First-principles data

| formula | space group | system | method | remark | result | measured |
|---|---|---|---|---|---|---|
| BaTiO3 | Amm2 | +4.5% uniaxial strain along [100], other dimensions held | LDA | - | calculated band gap 2.21 eV | unstrained BaTiO3 (P4mm): band gap = 3.1 eV (powder, diffuse reflectance) |
| CaAl$_2$HfO$_6$ | Pmma | Pmma chemical order, 33% hetero-pairs | SevenNet-0 (machine-learned potential) | - | energy difference ΔE with respect to the Imm2 ordered configuration 62.42 meV atom⁻¹ | - |
| InAuSb$_2$ | P3m1 | at the lattice parameters of InGaSb$_2$ | SCAN | - | DOS within ~0.2 eV of E$_F$ 0.792 states/eV per atom | - |
| Cd2SeTe | R3m | +3% biaxial strain in the (0001) plane, other dimensions held | r2SCAN+D4 | - | strain energy per atom 17.38 meV atom⁻¹; mean in-plane stress σ$_∥$ (positive = tensile) 2.812 GPa | - |
| HfSSe | P3m1 | under +4.5% shear between [1-100] and [11-20] | PET-MAD-S 1.6+D3(BJ) (machine-learned potential) | without LO-TO splitting | highest Γ-point phonon frequency 304 cm^-1 | - |
| alpha-gallium oxide | - | - | PBEsol | - | min. optical phonon freq. at Γ (imag. as negative) 150.7 cm^-1; one-third of the trace of the high-frequency dielectric tensor 4.373; long-wavelength index of refraction (isotropic average) 2.091; Δn (n$_e$ − n$_o$) -0.030 | electronic permittivity = 3.69 (α, corundum); Ga2O3 (R-3c): refractive index = 2.01 (film, 269 nm, at 633 nm, spectroscopic ellipsometry) |
| EuPd$_2$C$_2$ | Fddd | - | PBE+U | - | E$_{form}$ 0.49 eV per atom | - |
| In3GaSe4 | Pm | -1.2% uniaxial strain along [100] | HSE06@PBE | - | calculated band gap 1.04 eV | - |